With r2SCAN, we obtain for MnCo4Ga [Cmmm] a cell volume per atom of 11.7 Å3/atom. Calculations on tetragonal BeP2O6 [No. 121] with PBE yield a cell volume per atom of 16.0 Å3/atom. When BeP2O6 (P21/c) is measured, the volume is 11.51 Å³/atom (diffraction). Calculations on cubic Rb2CoPdF6 [No. 225] with r2SCAN+U yield a cell volume per atom of 14.9 Å3/atom. With r2SCAN, we obtain for cubic NbRe [No. 221] a cell volume per atom of 16.2 Å3/atom. With r2SCAN, we obtain for monoclinic NaBF4 [No. 11] a cell volume per atom of 11.5 Å3/atom. In the lab, NaBF4 (Cmcm) shows a volume of 12.11 Å³/atom (diffraction). Calculations on hexagonal GdCrC2 [No. 194] with r2SCAN yield a cell volume per atom of 12.3 Å3/atom. With r2SCAN, we obtain for cubic Ti3Pt4Sb4 [No. 215] a cell volume per atom of 21.4 Å3/atom. Calculations on orthorhombic WPt2 [No. 71] with r2SCAN yield a cell volume per atom of 15.2 Å3/atom. With r2SCAN, we obtain for rock-salt CrN a cell volume per atom of 8.9 Å3/atom. Measurements on CrN (Fm-3m) find a volume of 8.92 Å³/atom (diffraction). Calculations on monoclinic AgFe2OCl5 [No. 8] with r2SCAN+U+rVV10 yield a cell volume per atom of 20.9 Å3/atom. With PBE, we obtain for PbI2 [Pa-3] a cell volume per atom of 43.2 Å3/atom. Experimentally, PbI2 (R-3m) has a volume of 41.84 Å³/atom (diffraction). Calculations on YSb [P63/mmc] with r2SCAN+rVV10 yield a cell volume per atom of 29.3 Å3/atom. Experimentally, YSb (Fm-3m) has a volume of 29.28 Å³/atom (diffraction). Calculations on tetragonal CoZrAs2O6 [No. 122] with r2SCAN+U yield a cell volume per atom of 16.4 Å3/atom. With PBEsol, we obtain for tetragonal Li4UO5 [No. 87] a cell volume per atom of 9.8 Å3/atom. With r2SCAN, we obtain for hexagonal Cs15Mn2O3 [No. 174] a cell volume per atom of 100.2 Å3/atom. With PBE, we obtain for monoclinic SrTiGeO5 [No. 15] a cell volume per atom of 13.2 Å3/atom. Experimentally, SrTiGeO5 (P21/c) has a volume of 12.75 Å³/atom (diffraction). With r2SCAN+rVV10, we obtain for tetragonal RbF·2H2O [No. 140] a cell volume per atom of 10.5 Å3/atom. Calculations on Ag2TaNbO6 [P21/c] with r2SCAN yield a cell volume per atom of 12.1 Å3/atom. Calculations on monoclinic CsAgFeF6 [No. 15] with r2SCAN+U yield a cell volume per atom of 17.1 Å3/atom. Measurements on CsAgFeF6 (Pnma) find a volume of 16.27 Å³/atom (diffraction). Calculations on monoclinic ordered Cs0.5Na0.5Sn [No. 14] with r2SCAN yield a cell volume per atom of 43.1 Å3/atom. With r2SCAN, we obtain for hexagonal NiAuO2 [No. 194] a cell volume per atom of 11.4 Å3/atom. Calculations on cubic PrPd6Zn [No. 225] with r2SCAN yield a cell volume per atom of 16.5 Å3/atom. Calculations on triclinic FeAu(CN)3 [No. 2] with r2SCAN yield a cell volume per atom of 17.4 Å3/atom. Calculations on monoclinic CaTaSiO5 [No. 15] with r2SCAN yield a cell volume per atom of 12.3 Å3/atom. With r2SCAN, we obtain for Re4CoB [I422] a cell volume per atom of 12.3 Å3/atom. Calculations on triclinic Ca2BC2N2(CN) [No. 1] with r2SCAN yield a cell volume per atom of 16.0 Å3/atom. Calculations on hexagonal Y2Fe3Co [No. 194] with PBEsol yield a cell volume per atom of 15.2 Å3/atom. Calculations on tetragonal Mn2FeIr5B2 [No. 127] with r2SCAN yield a cell volume per atom of 12.7 Å3/atom. With r2SCAN+U, we obtain for monoclinic MnCrF6 [No. 15] a cell volume per atom of 16.8 Å3/atom. With r2SCAN, we obtain for tetragonal Lu5Hf2Bi5 [No. 123] a cell volume per atom of 27.6 Å3/atom. With r2SCAN, we obtain for monoclinic Mn3Au11 [No. 12] a cell volume per atom of 17.0 Å3/atom. Calculations on tetragonal UOSe [No. 129] with r2SCAN yield a cell volume per atom of 18.0 Å3/atom. As measured, it has a volume of 17.48 Å³/atom (113 K, diffraction).